Computed values

trigonal KFeAlH6 in P312, No. 149, on the lattice of KOsAlH6 by GW (G₀W₀@r2SCAN) -> computed direct band gap 2.635 eV
tetragonal Cu2SrGeS4 in I-42m, No. 121 by GGA-PBEsol -> average volume per atom 19.9 Å3/atom; vs measured: Cu2SrGeS4 (P32): volume 20.81 Å³/atom (diffraction)
hexagonal CsNbCl3 in P63/mmc, No. 194 by SCAN (remark: doubtful: it includes the strain energy of another functional's geometry) -> E_f -1.61 eV atom⁻¹
orthorhombic FeCo2Ni2Pt in Amm2, No. 38, Amm2 order with 57% unlike pairs by r²SCAN -> magnetic moment 1.40 μB per atom